Computed values

Formula & Space group & Functional & Remark & Volume [Å³ per atom] & measured \\
\hline
zinc-blende HgSe & F$\bar{4}$3m, No. 216 & DFT (PBE) & - & 30.7 & volume = 28.15 Å³/atom (diffraction) \\
orthorhombic CaSiN$_{2}$ & - & AM05 & - & 12.0 & volume = 12.11 Å³/atom (150 K, diffraction) \\
SnCsI$_{3}$ & Pnma, No. 62 & DFT (r2SCAN) & it relaxed far from the starting structure & 47.3 & volume = 43.59 Å³/atom (300 K, diffraction) \\
D022 Al$_{3}$Nb & I4/mmm, No. 139 & optB88-vdW & - & 16.0 & - \\
ThSi & Pnma & DFT (PBE) & - & 24.3 & volume = 24.08 Å³/atom (diffraction) \\
Ni3Si & Pm-3m & vdW-DF3-opt2 & - & 10.6 & - \\
perovskite NiKF$_{3}$ & Pm$\bar{3}$m, No. 221 & PBE0 & - & 13.1 & - \\
Al$_{20}$Ti$_{2}$La & Fd$\bar{3}$m, No. 227 & revTPSS & - & 17.1 & volume = 17.52 Å³/atom (298 K, diffraction) \\
NiAs-type PbPt & - & RPBE & - & 23.8 & volume = 21.49 Å³/atom (diffraction) \\
hexagonal VSi$_{2}$ & - & HSE06+D3 & - & 11.8 & volume = 12.82 Å³/atom (diffraction) \\
chalcopyrite MgSiP2 & I-42d & hybrid DFT (HSE06) & - & 20.8 & volume = 20.65 Å³/atom (diffraction) \\
A15 GaMo$_{3}$ & - & OFR2 & - & 14.9 & volume = 15.06 Å³/atom (65 K, diffraction) \\
ZrLa$_{2}$S$_{5}$ & Pnma, No. 62 & HSE06+D3 & - & 20.8 & volume = 21.71 Å³/atom (100 K, diffraction) \\
hexagonal Mn$_{3}$Ge & - & RPBE & - & 12.6 & - \\
SnAu$_{2}$K$_{2}$S$_{4}$ & P$\bar{1}$, No. 2 & DFT-LDA & - & 24.8 & volume = 26.85 Å³/atom (diffraction) \\
Cs2ZnGe3S8 & P21/c & optB86b-vdW & it relaxed far from the starting structure & 27.0 & volume = 27.55 Å³/atom (293 K, diffraction) \\
hexagonal WC & - & r2SCAN0 & - & 10.2 & volume = 10.38 Å³/atom (diffraction) \\
calcite CaCO3 & R-3c & optB86b-vdW & - & 12.2 & volume = 12.20 Å³/atom (diffraction) \\
CdSb & Pbca, No. 61 & DFT (r2SCAN) & - & 29.4 & volume = 28.46 Å³/atom (diffraction) \\
C15 Rh$_{2}$Gd & - & DFT (PBE) & - & 18.1 & - \\
bertrandite (Be$_{4}$Si$_{2}$O$_{9}$H$_{2}$) & - & PBEsol, at 300 K with vibrations, on the crystal relaxed again in that & - & 9.1 & volume = 8.94 Å³/atom (diffraction) \\
PbVO2(SeO3)F & Pbca & DFT-LDA & - & 13.5 & volume = 14.46 Å³/atom (293 K, diffraction) \\
tetragonal VEuO$_{4}$ & I4$_{1}$/amd, No. 141 & PBE+U & - & 14.4 & - \\
alpha-P$_{4}$S$_{3}$ & Pnma, No. 62 & optB86b-vdW & - & 24.0 & volume = 24.29 Å³/atom (diffraction) \\